DFT results

Calculations on HfSn3O8 in C2/m with GGA-PBE yield an effective mass of electrons of 0.27 m_e. In experiments on RhAl (Pm-3m), the density is 8.1 g/cm³ (X-ray). With GGA-PBE, we obtain for rhodium aluminide in P-6m2 a volumetric mass density of 7.519 g/cc, an average nearest-neighbour interatomic distance of 2.554 angstrom, a lattice constant a of 2.950 angstrom, a c lattice constant of 3.805 angstrom and a mean Rh-site bond distance (CN = 12) of 2.752 angstrom. With GGA-PBEsol, we obtain for ordered CaCd0.5Zn0.5Se2 in P4/mmm (remark: doubtful) an average DOS within approximately ±0.2 eV of the Fermi level of 0.128 states/eV per atom. Calculations on ordered W0.75Mo0.25O3 in P4 (under biaxial strain of -0.75% in the (001) plane) with GGA-PBE (remark: doubtful) yield a c lattice constant of 8.152 angstrom. Calculations on CuGaCr2Se6 in R3 (ε_[0001] = +0.5%, uniaxial) with GGA-PBEsol yield an average DOS within approximately ±0.2 eV of the Fermi level of 0.340 states/eV per atom, an electron spin polarization in an energy window around E_F of 54.53 %, a maximum atom-resolved spin moment of 2.531 Bohr magnetons, an E(ε) − E(0) of 0.042 meV/atom and a σ (uniaxial, tension positive) of 0.191 GPa. With HSE06@PBE, we obtain for GaB3N3As in Cm (under an applied pressure of 2 GPa) a calculated direct band gap of 1.251 eV. Calculations on InGa2P3 in Imm2 (under biaxial strain of -1% in the (001) plane) with GFN1-xTB (tight binding) yield an average volume per atom of 23.2 Å3/atom. Calculations on HfZrWC in P-6m2 (ε_[0001] = -3%, uniaxial) with r2SCAN meta-GGA yield an average strain perpendicular to the loading direction of 0.771 %. With GGA-PBEsol, we obtain for potassium hexafluorostannate in P-3 an effective mass of electrons of 0.71 m_e. With GGA-PBEsol, we obtain for ZrVSe4 in Pc a lattice constant a of 6.235 angstrom, a unit-cell edge length b of 6.325 angstrom, a c lattice constant of 6.544 angstrom, a volumetric mass density of 5.975 g/cc, an average nearest-neighbour interatomic distance of 2.524 angstrom and a ∠(a, c) of the conventional cell of 99.39 deg. With r2SCAN meta-GGA, we obtain for ordered Mg0.5Cd0.5S0.5Te0.5 in P3m1 (under biaxial strain of +3% in the (0001) plane) an E(ε) − E(0) of 11.54 meV/atom and an average in-plane normal stress (+ tensile, − compressive) of 2.116 GPa. Calculations on Au5Ag6Sb3 in P3m1 with SevenNet-0 (machine-learned potential) yield an average volume per atom of 20.4 Å3/atom. Calculations on HfGeSi4O12 in C2 (under an applied pressure of 9 GPa) with PET-OMAD-S+D3(BJ) (machine-learned potential) yield an average volume per atom of 10.4 Å3/atom. Calculations on Ba2AgSb in Fm-3m (sheared by +3.38% between the [110] and [001] axes) with r2SCAN meta-GGA yield a frequency of the lowest Γ-point optical mode (negative values denote imaginary frequencies) of 49.08 cm⁻¹. In the lab, unstrained Co (P63/mmc) shows a density of 8.71 g/cm³ (printed as specific gravity). In the lab, unstrained Co (hexagonal, P63/mmc) shows a = 2.507, c = 4.069 Å. With GGA-PBEsol, we obtain for hcp cobalt (under biaxial strain of +2% in the (0001) plane) a lattice constant a of 2.504 angstrom, a c lattice constant of 3.918 angstrom, a volumetric mass density of 9.204 g/cc, an average nearest-neighbour interatomic distance of 2.434 angstrom, a minimum first-shell distance around Co of 2.434 angstrom and a longest Co bond length in the first coordination shell of 2.504 angstrom. Calculations on TaMo2N3 in P-3m1 with PET-MAD-S 1.6 (machine-learned potential) yield a bulk modulus K of 291 GPa. Calculations on ordered Nb0.5Ta0.5MoSi2 in Pmmm with GGA-PBE (remark: doubtful: it includes the strain energy of another functional's geometry) yield a formation enthalpy of -0.15 eV per atom. Calculations on ScTaC2 in R-3m (under biaxial strain of -0.8% in the (0001) plane) with PET-OMAD-S (machine-learned potential) yield an average volume per atom of 11.3 Å3/atom. With PET-MAD-S 1.6+D3(BJ) (machine-learned potential), we obtain for ordered Sn0.5Ge0.5O2 in Pnc2 (under biaxial strain of -3% in the (001) plane) an E(ε) − E(0) of 24.24 meV/atom and an average in-plane normal stress (+ tensile, − compressive) of -12.47 GPa. Experimentally, Cu (Fm-3m) has a bulk modulus of 140 GPa (fcc). Calculations on Cu in Fm-3m with optB88-vdW yield a bulk modulus K of 154 GPa. Calculations on a 2D sheet of VSn2PtS8 (-1.6% in-plane biaxial strain) with GGA-PBE yield an average DOS within approximately ±0.2 eV of the Fermi level of 0.263 states/eV per atom, an electron spin polarization in an energy window around E_F of 99.86 % and a maximum atom-resolved spin moment of 0.934 Bohr magnetons. In the lab, Al0.75Ga0.25N (alloy, wurtzite, P63mc) shows a band gap of 5.25 eV (film, 300 K, deep-UV photoluminescence). Calculations on GaAl3N4 in R-3m (+1.5% biaxial strain in the (11-20) plane, other dimensions held) with GGA-PBE yield a calculated energy band gap of 2.57 eV. With EAM (force field), we obtain for W5Mo2 in Fmmm (+1.5% biaxial strain in the (100) plane) an average volume per atom of 16.1 Å3/atom. Calculations on Zr3Si3N8 in R3 (-4.5% (0001) biaxial strain, out-of-plane dimension fixed) with DFT-LDA yield a hole effective mass m_h* harmonically averaged over directions of 1.468 m_e. As measured, FeO (Fm-3m) has an ordered moment of 4.03 μB (for Fe, for the composition Fe₀.₉₉O, at 8 K, by neutron diffraction, on a powder). With r2SCAN meta-GGA, we obtain for wüstite (iron(II) oxide) (initially I4/mmm) an average DOS within approximately ±0.2 eV of the Fermi level of 0.637 states/eV per atom, an electron spin polarization in an energy window around E_F of -99.64 %, a maximum atom-resolved spin moment of 3.684 Bohr magnetons and a relative energy (rocksalt phase = 0) of 0.00 meV/atom. Calculations on CdO in Fm-3m with CHGNet 0.3.0 (machine-learned potential) yield a VRH shear modulus G of 33.87 GPa, a polycrystalline Young's modulus (Hill) of 91.67 GPa, a stiffness matrix element C11 of 146.6 GPa, a stiffness matrix element C12 of 82.81 GPa, a stiffness matrix element C44 of 35.25 GPa and a Poisson's ratio (Voigt–Reuss–Hill average) of 0.353. With r2SCAN+D4, we obtain for ordered AlP0.6As0.4 in R3m an average volume per atom of 21.3 Å3/atom. With SevenNet-l3i5 (machine-learned potential), we obtain for Ag2Ga2SeS3 in P1 (+1.2% biaxial strain in the (001) plane) (remark: doubtful) an E(ε) − E(0) of 1.498 meV/atom and an average in-plane normal stress (+ tensile, − compressive) of 0.854 GPa. With Stillinger-Weber (force field), we obtain for ordered Cd0.75Zn0.25Te in Pm (remark: without LO-TO splitting) a highest Γ-point phonon frequency of 255 cm⁻¹. With HSE06 hybrid DFT, we obtain for ScCu2InO4 in C2/m a calculated direct band gap of 2.725 eV. Calculations on TiAl3O6 in R3 with GGA-PBEsol yield a formation enthalpy of -2.97 eV per atom. Calculations on NbMo2N3 in P-3m1 with DFT-LDA yield a calculated energy band gap of 0.00 eV.